Calculated properties

When the (10-10) surface of MgZnSe2 [R-3m] (4.4 Å film) is calculated with DFT (r2SCAN), the CBM depth below vacuum is 4.27 eV. When the (100) surface of InGa2P2Sb [I-4m2] (4.1 Å film) is calculated with DFT (PBEsol), the CBM depth below vacuum is 3.98 eV. We ran DFT (PBEsol) on a (100) slab of BeLiAs [P4/nmm] (7.5 Å slab) and found that its CBM depth below vacuum is 2.90 eV. We ran HSE06@PBE on a (001) slab of SrLiSbS3 [P21/c] (12.1 Å slab) and found that its CBM depth below vacuum is 2.92 eV. When a (11-20) slab of CuPt-ordered In0.5Al0.5P [R3m] (6.1 Å slab) is calculated with HSE06@PBE, the CBM depth below vacuum is 4.58 eV. When a (100) slab of ordered Ge0.5Si0.5O2 [Cmmm] (9.1 Å slab) is calculated with WC, the CBM depth below vacuum is 5.30 eV. When a freestanding sheet of InBi2SbTe6 [Pm] (1-layer-thick film) is calculated with DFT (LDA) (remark: doubtful), the CBM depth below vacuum is 5.03 eV. When a freestanding sheet of rhombohedral Sb2Se3 (N = 2 layers) is calculated with DFT (LDA), the CBM depth below vacuum is 5.22 eV. As measured, Sb2Se3 (Pnma) has an electron affinity of 4.15 eV. When a (11-20) slab of PbCdSTe [R3m] (8.4 Å slab) is calculated with DFT (LDA), the CBM depth below vacuum is 4.04 eV. When a freestanding sheet of Sb2S3 [P-3m1] (N = 2 layers) is calculated with DFT (LDA), the CBM depth below vacuum is 5.31 eV. We ran DFT (r2SCAN) on a neutral sulfur-site vacancy (site 1 of 2) in a sheet of W4S3O5 (36-site supercell) (remark: doubtful) and found that its CBM depth below vacuum is 4.44 eV. We ran DFT (LDA) on a sheet of Bi5SbTe9 [Cm] (1 layer) and found that its CBM depth below vacuum is 4.56 eV. We ran DFT (PBEsol) on the (11-20) surface of CuPt-ordered In2SbAs [R3m] (4.4 Å film) and found that its CBM depth below vacuum is 3.71 eV. When a freestanding sheet of Bi2Sb2Se3S3 [Cm] (N = 2 layers) is calculated with PBE+D4 (remark: doubtful), the CBM depth below vacuum is 5.35 eV. When the (11-20) surface of CdZnS2 [P3m1] (7.9 Å film) is calculated with DFT (LDA), the CBM depth below vacuum is 4.31 eV. When a freestanding sheet of GaS is calculated with SCAN, the CBM depth below vacuum is 3.68 eV. When a freestanding sheet of AgBP2S6 [C2] (N = 3 layers) is calculated with DFT (PBEsol), the CBM depth below vacuum is 4.65 eV. We ran optB88-vdW on the (010) surface of SnSi3 [Fmm2] (4.8 Å film, hydrogen-capped) and found that its CBM depth below vacuum is 3.86 eV. We ran PBE+D3(BJ) on a freestanding sheet of rhombohedral BiI3 [R-3] (N = 2 layers) and found that its CBM depth below vacuum is 3.93 eV. We ran revPBE on a (11-20) slab of CdMgSSe [P3m1] (8.3 Å slab) and found that its CBM depth below vacuum is 3.69 eV. When a freestanding sheet of CdCl2 [R-3m] (N = 2 layers) is calculated with r²SCAN+D4, the CBM depth below vacuum is 3.90 eV. When the (001) surface of NaAsF6 [Fm-3m] (4.0 Å film) is calculated with hybrid DFT (HSE06), the CBM depth below vacuum is 3.43 eV. We ran DFT (PBE) on a (001) slab of GeTe [Pnma] (4.3 Å slab) and found that its CBM depth below vacuum is 3.95 eV. Measurements on GeTe (R3m) find an electron affinity of 4.2 eV (2e+20 carriers per cm³, from Al-Al2O3-GeTe junction, tunnelling). We ran DFT (r2SCAN) on a (100) slab of ordered Sc0.6In0.4N [C2/m] (18.4 Å slab) and found that its CBM depth below vacuum is 5.16 eV. We ran HSE06@PBE on the (11-20) surface of ferroelectric LiNbO3 [R3c] (5.1 Å film) and found that its CBM depth below vacuum is 2.01 eV. Measurements on LiNbO3 (R3c) find an electron affinity of 1.5 eV. When a sheet of Ge5SiP6 [Cm] (2 layers) is calculated with PBE+D3(BJ), the CBM depth below vacuum is 4.20 eV. When oxygen at the fluorine position (1-fold site) in a sheet of VF4 (12.5% O doping) is calculated with PBE+U (remark: doubtful), the CBM depth below vacuum is 6.79 eV. When a (110) slab of zincblende GaAs (12.1 Å slab) is calculated with DFT (r2SCAN), the CBM depth below vacuum is 3.97 eV. Measurements on it find an electron affinity of 4.07 eV (single crystal, (110) face, photoelectric threshold minus gap). We ran rev-vdW-DF2 on a freestanding sheet of α-GeSe [Pnma] (1-layer-thick film) and found that its CBM depth below vacuum is 3.54 eV. As measured, GeSe (Pnma) has an electron affinity of 4.27 eV (ionisation energy less the band gap). We ran SCAN on a freestanding sheet of Sn3S2Se4 and found that its CBM depth below vacuum is 5.24 eV. When a freestanding sheet of MoSeS [C2/m] (1-layer-thick film) is calculated with r²SCAN+rVV10, the CBM depth below vacuum is 4.13 eV. We ran DFT (PBEsol) on a (110) slab of sphalerite-type CdTe (13.8 Å slab) and found that its CBM depth below vacuum is 4.04 eV. In the lab, CdTe (F-43m) shows an electron affinity of 4.28 eV (p-type).